Calculated properties

Task: estimate the r²SCAN+D3(BJ) result for Ti2SSe2Te (Pm) (remark: doubtful: the gap is so narrow that the bands may be crossed or inverted).
Answer: theoretical E_g 0.07 eV

Q: What does DFT (PBE) give for InBr (Cmcm)?
A: The theoretical E_g is 0.80 eV.
When it is measured, the band gap is 2.13 eV (single crystal, 2 K, wavelength-modulated absorption).

Task: estimate the GW (G0W0@PBE) result for trigonal lithium metaniobate.
Answer: theoretical E_g 5.02 eV
Measurements on it find a band gap of 4.0 eV (approximate).

Task: estimate the DFT (PBEsol) result for CdZnSeS (Pmm2) (periodic 3/3 multilayer).
Answer: theoretical E_g 1.06 eV
Measurements on Cd0.5Zn0.5S0.5Se0.5 (wurtzite, P63mc) find a band gap of 2.45 eV (film, 300 K, optical transmission).

Q: What does HSE06@PBE give for a 2D sheet of WSeTe (bilayer, 180° twist, Se on top of Te)?
A: The theoretical E_g is 1.32 eV.

Q: What does PBE+D3(BJ) give for a 2D sheet of Ga2TeSe (bilayer, parallel stacking, Te over Ga)?
A: The theoretical E_g is 0.94 eV.

Task: estimate the PBE+D3(BJ) result for a 2D sheet of TiSeTe (bilayer, parallel stacking, Se over Te).
Answer: theoretical E_g 0.00 eV

Task: estimate the GW (G0W0@PBE) result for CsRbSnCl6 (F-43m) (1 + 1 superlattice).
Answer: theoretical E_g 5.08 eV

Task: estimate the HSE06@PBE result for MgCdSi2As4 (I-4).
Answer: theoretical E_g 1.83 eV

Task: estimate the GW (G0W0@PBEsol) result for Sc2InN3 (P3m1).
Answer: theoretical E_g 2.42 eV

Q: What does hybrid DFT (HSE06) give for a sheet of PbHgTe2 (two layers, parallel, Te over Hg) (remark: doubtful: the k-mesh, or the interpolation on it, may be too coarse)?
A: The theoretical E_g is 0.72 eV.

Task: estimate the PBE0 result for In3As2P (P3m1).
Answer: theoretical E_g 1.38 eV
As measured, In3As2P (alloy, F-43m) has a band gap of 0.7 eV (0 K, transmission edge and photoluminescence).

Task: estimate the rSCAN result for a 2D sheet of PtNiSe2.
Answer: theoretical E_g 0.00 eV

Q: What does hybrid DFT (HSE06) give for a 2D sheet of indium(II) telluride (InTe) (bilayer, parallel stacking, Te above a hollow site)?
A: The theoretical E_g is 1.54 eV.

Q: What does GW (G0W0@PBE) give for tungsten(IV) sulfide (WS2) (P63/mmc)?
A: The theoretical E_g is 1.35 eV.
In experiments on it, the band gap is 1.35 eV (indirect).

Q: What does HSEsol give for a 2D sheet of indium(II) selenide (InSe) (bilayer, parallel stacking, Se above a hollow site)?
A: The theoretical E_g is 1.68 eV.